DFT results

| Formula | Space group | System | measured | Method | Remark | Result |
|---|---|---|---|---|---|---|
| GaTlPAs | P3m1 | (11-20) surface plane, 6.1-Å-thick slab | - | PET-OMAD-S (machine-learned potential) | - | surface energy 0.43 J/m² |
| ε-gallium(II) selenide | - | nanosheet, N = 2 layers | GaSe (monolayer, P-6m2): band gap = 3.5 eV (monolayer, film, scanning tunnelling spectroscopy) | LDA | - | calculated band gap 1.30 eV |
| Hg6Se5Te | P3m1 | Va_{Hg}^0 (site 3 of 6), pure-element reservoirs, 36-atom supercell | - | r2SCAN+D3(BJ)-ATM | doubtful: it includes the strain energy of another functional's geometry | formation energy 2.08 eV |
| ordered W0.75Mo0.25SSe | Pm | - | - | r2SCAN+D3(BJ) | - | lattice constant a 5.599 Å; lattice constant b 3.232 Å; lattice constant c 12.75 Å; density 7.857 g/cm³; mean distance to the nearest neighbour 2.446 Å; β of the conventional cell 90.00 ° |
| NiCoB2 | Amm2 | (010) surface plane, 5.7-Å-thick slab | - | PBEsol | - | density of states within about 0.2 eV of the Fermi level 0.662 states/eV per atom |
| WMoS2Se2 | Pm | neutral Mo-on-W antisite (next to 4 S and 2 Se), 24-atom cell, from the pure elements | - | vdW-DF-cx | doubtful: it includes the strain energy of another functional's geometry | formation energy -0.34 eV |
| ScVMnCo | P4mm | (110) surface, 4.1 Å film | - | PBEsol | doubtful | work function 3.65 eV |
| ordered Ga0.5Al0.5N | P3m1 | - | - | r2SCAN | - | lattice constant a 3.147 Å; lattice constant c 20.36 Å |
| ordered Ni2Ge0.5Si0.5 | - | film, in (010) orientation,, slab thickness of about 10 Å, surface indexed in the ordered cell | - | r2SCAN | - | density of states within about 0.2 eV of the Fermi level 0.576 states/eV per atom |
| Ba2SrHf2TiO9 | Cmmm | - | - | LAK | doubtful: it includes the strain energy of another functional's geometry | energy of mixing from Ba2SrTi3O9 and Ba2SrHf3O9 in the Cmmm structure 4.392 meV/atom |
| TiC2O6 | C222 | - | - | PBEsol+U | - | hole mass (harmonic mean over directions) 1.984 m_e |
| LiRhF6 | R-3 | - | - | PBE | doubtful | density of states within about 0.4 eV of the Fermi level 0.501 states/eV per atom; spin polarisation near the Fermi level -83.31 % |
| Sc4InN5 | I4/m | - | - | PBE | - | lattice constant a 7.207 Å; lattice constant c 4.545 Å; density 5.130 g/cm³; mean distance to the nearest neighbour 2.210 Å; shortest distance between two atoms 2.195 Å |
| Cr3S4 | C2/m | (001) surface plane, 10.4-Å-thick slab | - | PBE | not the ground state; doubtful: it includes the strain energy of another functional's geometry | surface energy 1.30 J/m² |
| ZrSiC2 | P6_3mc | - | - | PBEsol | - | hole mass (harmonic mean over directions) 0.207 m_e; shear modulus (Hill average) 42.81 GPa; Young's modulus (Hill average) 118.2 GPa; elastic constant C11 272.8 GPa; elastic constant C12 97.71 GPa |
| ordered PtGe0.5Si0.5 | P2_1 | - | - | PBEsol | - | density of states within about 0.2 eV of the Fermi level 0.311 states/eV per atom |
| Al2CTe | R3m | (11-20) surface, 7.3 Å film | - | PET-OMAD-S (machine-learned potential) | - | surface energy 0.55 J/m² |
| δ-WN | P-6m2 | Nb substituting for W, 1 in 18 | - | LAK | - | density of states within about 0.4 eV of the Fermi level 0.502 states/eV per atom |
| PbAl | C2/m | (100) surface plane, 5.3-Å-thick slab | - | PBE | - | work function 3.75 eV |
| 4H hexagonal elemental silver | - | (0001) surface plane, 7.0-Å-thick slab | Ag (Fm-3m): mean surface energy = 1.14 J/m² | PBE | doubtful: it includes the strain energy of another functional's geometry | surface energy 0.75 J/m² |
| In6Se5S | Cm | nanosheet, N = 2 layers | - | PBE+D3(BJ) | - | mean distance to the nearest neighbour 2.630 Å; height between the outermost atoms 13.71 Å; mean spacing of the layers 8.286 Å |
| Au2Li3F5 | Immm | - | - | PBEsol | - | volume 10.3 Å³ per atom |
| SnNiRuSi | Pmn2_1 | (100) surface plane, 7.4-Å-thick slab | - | r2SCAN | - | density of states within about 0.2 eV of the Fermi level 0.439 states/eV per atom |
| C15 ScIr2 | Fd-3m | Mg substituting for Sc, 1 in 8 | - | PET-OMAD-S (machine-learned potential) | - | substitution energy 1.54 eV |
| GaYSe3 | P3m1 | nanosheet, layer number N = 1 | - | HSE06@PBE | doubtful | electron affinity 6.22 eV |
| C15 Al2Ca | Fd-3m | Va_{Ca}^0, supercell of 24 atoms | - | LAK | - | density of states within about 0.4 eV of the Fermi level 0.498 states/eV per atom |
| InNiLiMg | I-4m2 | - | - | PBEsol | - | volume 15.3 Å³ per atom |
| Al3PSb2 | Imm2 | (100) surface plane, 6.3-Å-thick slab | - | PBEsol | - | electron affinity 5.13 eV |
| RuNiGe4 | R-3m | (11-20) surface, 6.1 Å film | - | PBE | - | surface energy 0.89 J/m² |
| Cd6SeSTe4 | P3 | - | - | PBE+D3(BJ) | - | hole mass (harmonic mean over directions) 0.157 m_e; shear modulus (Hill average) 13.22 GPa; Young's modulus (Hill average) 36.13 GPa; highest zone-centre vibration of the computed cell 260.1 cm⁻¹; energy of mixing from Cd3SeTe2 and Cd3STe2 in the P31m structure -0.650 meV/atom; Poisson's ratio (Hill average) 0.366 |
| Sc6FeSb2 | P-62m | - | volume = 21.81 Å³/atom (diffraction) | SCAN | - | volume 21.7 Å³ per atom |
| Ni2HfSrSb2 | R3m | Ni_{Hf}^0, supercell of 24 atoms | - | PBE | doubtful | density of states within about 0.4 eV of the Fermi level 0.458 states/eV per atom |